Calculations on monoclinic Ca<sub>2</sub>Mg<sub>2</sub>AgAu<sub>3</sub>Zn<sub>2</sub> [C2, no. 5] with BEEF-vdW yield a ΔE<sub>f</sub> of -0.48 eV atom⁻¹.

When unstrained Sb2S3 (orthorhombic, Pnma) is measured, the band gap is 1.72 eV (298 K, direct). Calculations on orthorhombic Sb<sub>2</sub>S<sub>3</sub> (under uniaxial strain of -1% in the [001] direction) with HSE06+D3 yield a calculated E<sub>g</sub> of 1.84 eV.

Calculations on trigonal LiRuF<sub>6</sub> [P312, no. 149] with SevenNet-0 (machine-learned potential) yield an elastic constant C<sub>44</sub> of 4.91 GPa, a polycrystalline Poisson's ratio ν (Hill average) of 0.339, a polycrystalline longitudinal sound velocity of 3.142 km s⁻¹, a polycrystalline transverse sound velocity of 1.551 km s⁻¹ and a Debye temperature from elastic constants of 220.2 K.

With HSE12s, we obtain for rhombohedral VGaF<sub>6</sub> [R-3, no. 148] (+2.25% (0001) biaxial strain) (remark: without LO-TO splitting) a top zone-centre optical mode of 696 cm-1.

Calculations on zinc-blende MgSe [F-43m] (-1.2% biaxial strain in the (111) plane) with r²SCAN+D3(BJ) yield a volume of 25.5 A^3/atom.

Experiment gives AgGaSe2 (I-42d) a density of 5.71 g/cm³ (single crystal). Calculations on AgGaSe2 [R-3m] with HSE06 yield a density of 5.773 g/cm³, a mean nearest-neighbour distance of 2.506 Å, a unit-cell parameter a of 3.805 Å, a cell parameter along the c axis of 23.09 Å and a mean distance d<sub>avg</sub> of the 6 nearest atoms from the Ga site of 2.589 Å.

When unstrained LaRhGe3 (body-centred tetragonal, non-centrosymmetric, I4mm) is measured, the highest zone-centre phonon is 267.1 cm⁻¹ (single crystal, 10 K, Raman scattering). Calculations on tetragonal LaRhGe<sub>3</sub> [I4mm, no. 107] (using the LaCoGe<sub>3</sub> cell parameters) with HSE06 (remark: without LO-TO splitting) yield a top zone-centre optical mode of 293 cm-1.

With rVV10, we obtain for trigonal PbB<sub>2</sub>O<sub>3</sub>F<sub>2</sub> [P31m, no. 157] a bulk modulus B<sub>0</sub> of 78 GPa.

With r2SCAN, we obtain for tetragonal Ag<sub>2</sub>ZnCl<sub>4</sub> [I-4, no. 82] a lowest Γ-point phonon frequency excluding acoustic modes (imaginary reported as negative) of 17.94 cm-1, a relative permittivity ε<sub>r</sub> (electronic contribution, averaged over directions) of 3.231, an orientationally averaged refractive index in the long-wavelength limit of 1.797 and a birefringence (n<sub>e</sub> − n<sub>o</sub>) of -0.034.

Calculations on tetragonal CdZnSn<sub>2</sub>As<sub>4</sub> [I-4, no. 82] (pressure: 3 GPa) with r2SCAN yield a volume of 25.6 A^3/atom.

Calculations on Cd2Si2P3Sb [C2] (on the lattice of Cd2Si2P3As) with r2SCAN yield a mean nearest-neighbour distance of 2.329 Å and a mean distance d<sub>avg</sub> of the 4 nearest atoms from the Sb site of 2.606 Å.

With optB88-vdW, we obtain for ordered In₀.₂₅Ga₀.₂₅Al₀.₅Sb₀.₅As₀.₅ [Cm, no. 8] (remark: doubtful: it includes the strain energy of another functional's geometry) a ΔE<sub>f</sub> of -0.04 eV atom⁻¹.

Calculations on cubic SrCaSi [F-43m, no. 216] with OFR2 yield an electron effective mass m* of 0.48 m_0.

Calculations on cubic BaSrZnAg [F-43m, no. 216] with HSE06 yield a N(E) within ~0.2 eV of E<sub>F</sub> of 0.802 states/eV per atom, an average Fermi velocity of 5.043 10⁵ m/s, an arithmetic mean of the Voigt and Reuss shear moduli of 13.32 GPa, an E<sub>VRH</sub> of 33.36 GPa, an elastic constant C<sub>11</sub> of 38.40 GPa and an elastic constant C<sub>12</sub> of 14.45 GPa.

Calculations on trigonal In<sub>2</sub>Ga<sub>3</sub>AlN<sub>6</sub> [P3m1, no. 156] with PET-MAD-S 1.6 (machine-learned potential) (remark: without LO-TO splitting) yield a top zone-centre optical mode of 795 cm-1.

Calculations on LaHf2Zn [P4/mmm] with AM05 yield a lowest Γ-point phonon frequency excluding acoustic modes (imaginary reported as negative) of 72.04 cm-1.

With GW (G₀W₀@HSE06), we obtain for tetragonal KTaAs<sub>2</sub> [I-42d, no. 122] a calculated E<sub>g</sub> of 1.11 eV.

With PBEsol, we obtain for Pt2IBr3 [P1] (-3% biaxial strain in the (001) plane, other dimensions held) a lowest Γ-point phonon frequency excluding acoustic modes (imaginary reported as negative) of 35.48 cm-1.

With PBEsol, we obtain for monoclinic Au<sub>2</sub>CaSiSe<sub>2</sub>Te<sub>2</sub> [C2, no. 5] (remark: doubtful: the cell's symmetry or starting geometry may have kept it from a lower structure) a ΔE<sub>f</sub> of -0.47 eV atom⁻¹.

With HSE06, we obtain for rhombohedral Mo<sub>3</sub>Co<sub>3</sub>Al<sub>2</sub> [R32, no. 155] an elastic constant C<sub>33</sub> of 337.9 GPa, an elastic constant C<sub>44</sub> of 60.00 GPa, a polycrystalline Poisson's ratio ν (Hill average) of 0.391, a polycrystalline longitudinal sound velocity of 5.952 km s⁻¹, a polycrystalline transverse sound velocity of 2.522 km s⁻¹ and a Debye temperature from elastic constants of 360.8 K.

Calculations on rhombohedral Y<sub>3</sub>InS<sub>6</sub> [R3, no. 146] with r2SCAN yield an electron effective mass m* of 0.89 m_0.

Calculations on In2Ga2AsSb2P [Pm] with HSE06 yield an energy of mixing ΔE<sub>mix</sub> (reference states: In<sub>2</sub>Ga<sub>2</sub>AsSb<sub>3</sub> and In<sub>2</sub>Ga<sub>2</sub>AsP<sub>3</sub>, both in space group Pm) of 34.83 meV per atom.

Calculations on rhombohedral Hf<sub>4</sub>Pt<sub>3</sub>NiGe<sub>4</sub> [R3m, no. 160] with r2SCAN yield a lowest Γ-point phonon frequency excluding acoustic modes (imaginary reported as negative) of 50.49 cm-1, an orientation-averaged phonon thermal conductivity at 300 K of 11.42 W/(m K), a phonon thermal conductivity perpendicular to the c-axis at 300 K of 12.81 W/(m K), a c-axis lattice thermal conductivity at 300 K of 8.626 W/(m K) and a directionally averaged lattice thermal conductivity at 300 K without isotope scattering of 11.60 W/(m K).

With r2SCAN, we obtain for orthorhombic Ti<sub>3</sub>MoSi<sub>2</sub> [Fmm2, no. 42] (under uniaxial strain of +1% in the [010] direction) a maximum first-shell bond length around titanium of 3.286 Å and a ⟨ε<sub>⊥</sub>⟩ of -0.227 %.

With PBEsol, we obtain for rhombohedral Ba<sub>3</sub>GeS<sub>4</sub>O [R3m, no. 160] a lowest Γ-point phonon frequency excluding acoustic modes (imaginary reported as negative) of 34.34 cm-1.

Calculations on tetragonal LiGaSe<sub>2</sub> [P-4m2, no. 115] with PBEsol (remark: without LO-TO splitting) yield a top zone-centre optical mode of 379 cm-1.

With PBEsol, we obtain for tetragonal Na<sub>2</sub>GeN<sub>2</sub> [I4/mmm, no. 139] (-1.5% (100) biaxial strain) a lowest Γ-point phonon frequency excluding acoustic modes (imaginary reported as negative) of 82.57 cm-1.

Calculations on ZrGe [Cmcm] (+3% biaxial strain in the (001) plane) with HSE12 (remark: without LO-TO splitting) yield a top zone-centre optical mode of 251 cm-1.

Calculations on Ba3SrGe2Te8 [Pm] with B3LYP yield a calculated minimum direct band gap of 1.709 eV.

Calculations on tetragonal Cs<sub>2</sub>SrF<sub>4</sub> [I4/mmm, no. 139] with PBEsol yield an electron effective mass m* of 0.46 m_0.

With r2SCAN, we obtain for orthorhombic NaO<sub>2</sub>Cl [Cmcm, no. 63] (remark: without LO-TO splitting) a top zone-centre optical mode of 830 cm-1.

With PBEsol on HSE06 bands + SOC, we obtain for trigonal MgSnSe<sub>2</sub> [P3m1, no. 156] a 300 K electron mobility averaged over x, y and z of 109.4 cm² V⁻¹ s⁻¹, a basal-plane component of the electron mobility tensor at 300 K of 126.1 cm² V⁻¹ s⁻¹, an electron mobility (∥ c, 300 K) of 76.07 cm² V⁻¹ s⁻¹, a Tr(μ<sub>h</sub>)/3 at T = 300 K of 29.67 cm² V⁻¹ s⁻¹, a hole mobility perpendicular to the c axis at 300 K of 23.12 cm² V⁻¹ s⁻¹ and a hole mobility along the c axis at 300 K of 42.77 cm² V⁻¹ s⁻¹.